Compound, Symmetry, Case, Theory, Remark, Highest zone-center phonon frequency [cm-1], experimental value
trigonal MoNbTa, P3m1, -, MACE-MPA-0 (machine-learned potential), without LO-TO splitting, 205, -
FeSe (iron selenide), -, two-dimensional structure, SevenNet-l3i5 (machine-learned potential), without LO-TO splitting, 313, -
cubic C (carbon), Fd-3m, under biaxial strain of +3% in the (110) plane, PBE, without LO-TO splitting, 1272, "unstrained C (diamond, Fd-3m): highest zone-centre phonon = 1332 cm⁻¹ (single crystal, Raman)"
zinc-blende boron phosphide, -, "ε_[111] = +1.5%, uniaxial", r²SCAN, without LO-TO splitting, 815, "unstrained BP (zinc blende, F-43m): highest zone-centre phonon = 794 cm⁻¹ (300 K, Raman scattering)"
orthorhombic FeSSe, Pmn21, under biaxial strain of +1.2% in the (100) plane, PET-OMAD-S (machine-learned potential), without LO-TO splitting, 382, -
4H-Cu, P63/mmc, -, PBE, without LO-TO splitting, 237, -
cubic CaOsS3, Pm-3m, -, MACE-MPA-0 (machine-learned potential), without LO-TO splitting, 286, -
BaSnO2Se, P4/mmm, -, MACE-MPA-0 (machine-learned potential), without LO-TO splitting, 321, -
fluorite-type SnO2, Fm-3m, -, PBEsol, without LO-TO splitting, 522, "SnO2 (rutile, P42/mnm): highest zone-centre phonon = 777 cm⁻¹ (single crystal, B2g mode)"
pyrochlore Lu2Hf2O7, Fd-3m, -, PBEsol, without LO-TO splitting, 795, -
hexagonal CdS (cadmium sulfide), P63mc, using the CdSe cell parameters, RPBE+D3, without LO-TO splitting, 234, "CdS (F-43m): highest zone-centre phonon = 246 cm⁻¹ (film, 4.1 nm, 100 K, in situ resonant Raman)"
trigonal GaInP2, P3m1, -, PBEsol, without LO-TO splitting, 365, "GaInP2 (alloy, F-43m): highest zone-centre phonon = 372 cm⁻¹ (infrared transmission)"
orthorhombic GeNb2Si7Ti6, Pmmm, -, PET-MAD-S 1.6 (machine-learned potential), without LO-TO splitting, 400, -
orthorhombic perovskite barium titanate, -, under biaxial strain of -1.6% in the (001) plane, PBEsol, without LO-TO splitting, 531, unstrained BaTiO3 (Amm2): highest zone-centre phonon = 532 cm⁻¹ (Raman scattering)
CoCl2 (cobalt chloride), -, "two-dimensional structure, strained +3.6% along both in-plane axes", LDA, without LO-TO splitting, 244, -
monoclinic LuO3Sc, P21/m, -, PBEsol, without LO-TO splitting, 677, -
monoclinic GaN6Sc3Y2, Cm, -, MACE-MPA-0+D3(BJ) (machine-learned potential), without LO-TO splitting, 636, -
hexagonal-diamond Ge, P63/mmc, +3% uniaxial strain along [11-20], Tersoff (force field), without LO-TO splitting, 327, "unstrained Ge (4-layer polytype, P63/mmc): highest zone-centre phonon = 299 cm⁻¹ (powder, Raman)"
InGa2Al3N6, P3m1, "-2.4% biaxial strain in the (10-10) plane, other dimensions held", PBE, without LO-TO splitting, 845, -
rhombohedral GeIr4Si3, R3, -, SevenNet-0 (machine-learned potential), without LO-TO splitting, 272, -
ilmenite-type zinc metasilicate, R-3, -, rigid-ion Morse (force field), without LO-TO splitting, 922, -
tetragonal CaZrO3 (calcium zirconate), P4mm, -, SevenNet-l3i5 (machine-learned potential), without LO-TO splitting, 603, -
monoclinic S5Se3Zr4, Cm, -, SevenNet-0 (machine-learned potential), without LO-TO splitting, 310, -
PtS2, P-3m1, -, LDA, without LO-TO splitting, 336, "PtS2 (P-3m1): highest zone-centre phonon = 343 cm⁻¹ (film, Raman)"
tetragonal NbP (niobium phosphide), I41md, under an applied pressure of 2.5 GPa, PBEsol, without LO-TO splitting, 397, "NbP (non-centrosymmetric body-centred tetragonal (NbAs type), I41md) at ambient pressure: highest zone-centre phonon = 389.2 cm⁻¹ (single crystal, 300 K, polarized micro-Raman)"
monoclinic S8Sn2TiZr, C2/m, -, PET-OMAD-S (machine-learned potential), without LO-TO splitting, 336, -
TiTa2Al9, Fmmm, "+1.5% biaxial strain in the (001) plane, other dimensions held", PBEsol, without LO-TO splitting, 358, -
trigonal C2Nb3V, P3m1, -, MACE-MPA-0 (machine-learned potential), without LO-TO splitting, 568, -
orthorhombic Re2W, Fmmm, -, PBEsol, without LO-TO splitting, 194, -
ZrSeN2S, I-4m2, -, PET-MAD-S 1.6 (machine-learned potential), without LO-TO splitting, 655, -
trigonal Li2MnN2, P-3m1, "ε_[1-100] = +1.5%, uniaxial", r²SCAN, without LO-TO splitting, 681, -
orthorhombic AlGa2Sb3, Imm2, -, MACE-MPA-0 (machine-learned potential), without LO-TO splitting, 282, -